crystal  space group  case  functional  remark  result  experimental value
AgNO2 (silver nitrite)  Imm2  under uniaxial strain of +2.4% in the [100] direction, other dimensions fixed  r²SCAN+D3(BJ)  -  computed bandgap energy 1.54 eV  -
Ge9Si  R3m  +1.2% biaxial strain in the (0001) plane  LDA  -  relative change in the (0001) interplanar spacing -0.465 %  -
HfTi  Pmm2  -  PET-OMAD-S (machine-learned potential)  -  volume 19.1 A^3/atom  -
ZnMgSe2  R3m  -  PET-MAD-S 1.6 (machine-learned potential)  -  shear modulus (VRH average) 22.49 GPa; VRH Young's modulus 59.09 GPa; c11 88.23 GPa; c12 36.82 GPa; c13 31.70 GPa; c33 98.18 GPa  -
Cu3TeS3Cl  R3m  -2.4% biaxial strain in the (10-10) plane, other dimensions held  r²SCAN0  -  computed bandgap energy 2.57 eV  -
Fe6BC  Pmc21  -  GGA-PBE  -  net magnetization 1.45 μB per atom  -
SnSi2C3  I-4m2  -  MACE-MPA-0+D3(BJ) (machine-learned potential)  -  volume 12.0 A^3/atom  -
HfSnO4  Cmmm  -  PET-MAD-S 1.6 (machine-learned potential)  -  softest optical mode frequency at q = 0 (negative if unstable) 118.5 cm^-1  -
AuScGe  P6_3mc  -  PW91  doubtful  D(E) averaged from about 0.2 eV below to about 0.2 eV above EF 0.172 states/eV per atom  -
AlSbO4  P3121  -1.5% biaxial strain in the (0001) plane  PBE+D4  -  computed bandgap energy 2.65 eV  -
FeSe  Cmme  -  r²SCAN  -  D(E) averaged from about 0.4 eV below to about 0.4 eV above EF 0.378 states/eV per atom; largest single-site spin moment (m_max) 2.675 Bohr magnetons  -
ZrHfCl8  P2  -  SevenNet-0+D3(BJ) (machine-learned potential)  -  volume 26.7 A^3/atom  -
rhombohedral antimony  R-3m  biaxial ε∥ = -1%, (0001) plane  PET-OMAD-S (machine-learned potential)  -  volume 29.5 A^3/atom  unstrained Sb (R-3m): volume 30.20 Å³/atom (diffraction)
Ta5TiC6  P-3m1  -  PET-OMAD-S (machine-learned potential)  -  bulk modulus 293 GPa  -
InYN2  P2_1/m  -  GGA-PBEsol  -  volume 13.5 A^3/atom  -
BiInRh2Sm  I4mm  -  LDA  -  D(E) averaged from about 0.2 eV below to about 0.2 eV above EF 2.588 states/eV per atom; spin polarization P close to the Fermi level 81.24 %; largest single-site spin moment (m_max) 5.661 Bohr magnetons  -
WZrHf2C4  C2/m  -  PET-OMat-S (machine-learned potential)  -  shear modulus (VRH average) 180.9 GPa; VRH Young's modulus 438.5 GPa; Poisson's ratio νH in the Hill approximation 0.212; aggregate compressional wave velocity VP 6.484 km s⁻¹; transverse elastic wave velocity in the polycrystal 3.920 km s⁻¹; Debye temperature from elastic wave velocities 563.7 K  -
HfTi3Si4  Pm  +1% biaxial strain in the (001) plane  PET-OMat-S (machine-learned potential)  -  strain energy 2.556 meV atom⁻¹; mean in-plane stress (negative in compression) 2.611 GPa  -
V5CN4  R-3m  at 3 GPa  LDA  -  D(E) averaged from about 0.2 eV below to about 0.2 eV above EF 0.726 states/eV per atom  -
ZnTe  P63mc  -  GGA-PBEsol  -  a 4.279 Å; c 21.02 Å; ρ 5.768 g/cm^3; average nearest-neighbor distance ⟨dNN⟩ 2.621 Å  ZnTe (zinc blende, F-43m): density 5.54 g/cm³
In4P3Sb  P3m1  -  PET-OMat-S (machine-learned potential)  -  softest optical mode frequency at q = 0 (negative if unstable) 31.76 cm^-1  -
Sc3InO6  R-3  -  GGA-PBE  doubtful: it includes the strain energy of another functional's geometry  formation energy from the elements -3.01 eV atom⁻¹  -
BiAg2Li  Fm-3m  -  PBE+D3(BJ)  -  volume 19.6 A^3/atom  -
Ti3WO8  C222  (010) in-plane biaxial strain of +3%, no out-of-plane cell relaxation  GGA-PBEsol  -  largest single-site spin moment (m_max) 0.335 Bohr magnetons; strain energy 28.42 meV atom⁻¹; mean in-plane stress (negative in compression) 12.29 GPa  -